{"compound": "NaNbO3", "space_group": "Pm-3m", "method": "DFT-PBE", "crystal density [g/cm3]": 4.337, "average nearest-neighbour interatomic distance [Å]": 2.151, "length of lattice vector a [Å]": 3.974, "⟨d⟩ from the Na site to its 12 NNs [Å]": 2.810, "measured": "a = 3.93 Å (phase I, cubic perovskite, approximate value); NaNbO3 (natroniobite): density = 4.4 g/cm³ (natural mineral, specific gravity)"}
{"compound": "Ca2Sc2CAs2", "space_group": "P-6m2", "method": "RPBE", "computed band gap [eV]": 0.00}
{"compound": "Ti4GeC3", "space_group": "P-43m", "method": "DFT-PBE", "crystal density [g/cm3]": 4.039, "average nearest-neighbour interatomic distance [Å]": 2.123, "length of lattice vector a [Å]": 4.978, "⟨d⟩ from the Ti site to its 4 NNs [Å]": 2.170}
{"compound": "WMoS2Se2", "system": "sheet", "method": "DFT-PBE", "computed band gap [eV]": 1.74}
{"compound": "LiPbH3", "space_group": "Pm-3m", "method": "DFT-PBEsol", "Hill-averaged Poisson ratio": 0.290, "polycrystalline P-wave velocity [km/s]": 3.337, "aggregate shear-wave velocity V_S [km/s]": 1.815, "elastic Debye temperature θ_D [K]": 275.6}
{"compound": "hexagonal Rb3Sb", "system": "+2.4% biaxial strain in the (0001) plane", "method": "PBE0@PBE", "computed lowest direct bandgap [eV]": 1.313, "measured": "unstrained Rb3Sb (β, Fm-3m): band gap = 1.0 eV"}
{"compound": "LiCuO", "space_group": "Cmme", "method": "MACE-MPA-0 (machine-learned potential)", "Hill-averaged shear modulus G_H [GPa]": 14.56, "isotropic Young's modulus in the Voigt–Reuss–Hill (VRH) scheme [GPa]": 40.90, "highest zone-center phonon frequency of the computed cell [cm-1]": 710.1}
{"compound": "SnGeHfSiO8", "space_group": "Imm2", "method": "DFT-r2SCAN", "computed lowest direct bandgap [eV]": 2.763}
{"compound": "NaGeI3", "space_group": "R3m", "method": "DFT-r2SCAN", "average volume per atom [A^3/atom]": 45.5}
{"compound": "Cu2Al3", "space_group": "P-3m1", "method": "EAM (force field)", "average volume per atom [A^3/atom]": 16.0}
{"compound": "ordered Sc0.5In0.5N", "space_group": "R-3m", "system": "+0.75% uniaxial strain along [0001]", "method": "DFT-PBE", "static dielectric constant κ": 51.0}
{"compound": "AgCuAu", "space_group": "I4mm", "system": "at 16 GPa", "method": "LAK", "near-Fermi-level density of states (DOS, window half-width ≈ 0.2 eV) [states/eV per atom]": 0.259, "Fermi velocity averaged over the Fermi surface [10⁵ m/s]": 11.70}
{"compound": "Fe2NiNO", "space_group": "I4mm", "system": "-2.4% biaxial strain in the (100) plane", "method": "DFT-PBE", "near-Fermi-level density of states (DOS, window half-width ≈ 0.2 eV) [states/eV per atom]": 0.876, "spin polarization near the Fermi level [%]": -52.17, "largest on-site spin moment [Bohr magnetons]": 3.408, "strain energy [meV atom⁻¹]": 11.43, "average in-plane stress (tensile positive) [GPa]": -7.059}
{"compound": "ZnO", "space_group": "P63/mmc", "method": "DFT (LDA)", "average volume per atom [A^3/atom]": 12.8, "measured": "ZnO (P63mc): volume = 11.80 Å³/atom (diffraction)"}
{"compound": "2H-WSe2", "space_group": "P63/mmc", "system": "+1% biaxial strain in the (0001) plane", "method": "GFN1-xTB (tight binding)", "harmonic average of the effective mass of holes over crystal directions [m₀]": 0.710, "strain energy [meV atom⁻¹]": 2.361, "average in-plane stress (tensile positive) [GPa]": 1.955, "measured": "WSe2 (monolayer, P63/mmc): hole mass = 0.45 m_e (monolayer, temperature dependence of Shubnikov-de Haas oscillation amplitude)"}
{"compound": "K10N3Br", "space_group": "P-6m2", "method": "PET-OMAD-S (machine-learned potential)", "remark": "without LO-TO splitting", "maximum zone-center phonon frequency (no LO-TO splitting) [cm-1]": 269}
{"compound": "nevskite (BiSe)", "system": "+1.5% biaxial strain in the (0001) plane", "method": "r²SCAN+rVV10", "computed band gap [eV]": 0.00}
{"compound": "body-centered cubic Mg", "method": "DFT (LDA)", "average volume per atom [A^3/atom]": 21.4, "measured": "Mg (P63/mmc): volume = 23.79 Å³/atom (diffraction)"}
{"compound": "SrHCl", "space_group": "P63/mmc", "method": "PET-OMAD-S (machine-learned potential)", "average volume per atom [A^3/atom]": 19.2, "measured": "SrHCl (P4/nmm): volume = 19.55 Å³/atom (diffraction)"}
{"compound": "GeTaCSn", "space_group": "P3m1", "system": "at 6 GPa", "method": "DFT-PBE", "near-Fermi-level density of states (DOS, window half-width ≈ 0.2 eV) [states/eV per atom]": 0.638}
{"compound": "cubic Cs2AgInCl6", "system": "+4.5% biaxial strain in the (001) plane, other dimensions held", "method": "DFT-PBEsol", "average nearest-neighbour interatomic distance [Å]": 2.785, "shortest Cs–neighbor distance in the first coordination shell [Å]": 3.759, "longest Cs bond length in the first coordination shell [Å]": 3.837}
{"compound": "spinel HgCr2S4", "system": "+1% uniaxial strain along [001]", "method": "DFT-PBEsol", "near-Fermi-level density of states (DOS, window half-width ≈ 0.4 eV) [states/eV per atom]": 0.089, "spin polarization near the Fermi level [%]": 37.94, "largest on-site spin moment [Bohr magnetons]": 2.860, "strain energy [meV atom⁻¹]": 0.340, "uniaxial stress (tension positive) [GPa]": 0.622, "measured": "unstrained HgCr2S4 (Fd-3m): ordered moment = 2.7 μB (for Cr, 1.5 K, neutron powder diffraction)"}
{"compound": "Cs4BiNbCl12", "space_group": "R-3m", "method": "DFT-PBE", "length of lattice vector a [Å]": 7.747, "c lattice constant [Å]": 38.27, "crystal density [g/cm3]": 3.153, "average nearest-neighbour interatomic distance [Å]": 2.771}
{"compound": "ordered Sb2Se1.5Te1.5", "space_group": "P2/m", "method": "DFT (LDA)", "computed band gap [eV]": 0.00, "measured": "Sb2Se1.5Te1.5 (alloy): optical gap = 0.09 eV (optical properties)"}
{"compound": "EuNi4P2", "space_group": "P42/mnm", "method": "PBE+U", "net magnetic moment μ [μB per atom]": 1.00}
{"compound": "ordered In0.75Ga0.25N", "space_group": "Pm", "system": "+0.8% uniaxial strain along [010]", "method": "DFT-PBEsol", "average volume per atom [A^3/atom]": 14.4}
{"compound": "ZrScInC", "space_group": "P-6m2", "method": "DFT (LDA)", "remark": "doubtful: it includes the strain energy of another functional's geometry", "E_f [eV/atom]": -0.70}
{"compound": "CaAl2HfO6", "space_group": "Imm2", "system": "at 6 GPa", "method": "PET-OMat-S (machine-learned potential)", "average volume per atom [A^3/atom]": 9.9}
{"compound": "Ti6AgAu", "space_group": "P4/mmm", "system": "P4/mmm order with 67% unlike pairs", "method": "DFT-PBE", "average volume per atom [A^3/atom]": 17.0}
{"compound": "Th3B2C3", "space_group": "P2/m", "system": "+2% uniaxial strain along [001], other dimensions held", "method": "DFT-PBEsol", "near-Fermi-level density of states (DOS, window half-width ≈ 0.2 eV) [states/eV per atom]": 0.370, "strain energy [meV atom⁻¹]": 6.796, "uniaxial stress (tension positive) [GPa]": 6.860}
{"compound": "ordered Ga0.5Al0.5N", "space_group": "P3m1", "system": "-0.75% uniaxial strain along [0001]", "method": "PET-OMat-S (machine-learned potential)", "strain energy [meV atom⁻¹]": 0.709, "uniaxial stress (tension positive) [GPa]": -2.611}
{"compound": "Ag2FeGeO4", "space_group": "Pc", "method": "PBE+U", "net magnetic moment μ [μB per atom]": 0.50}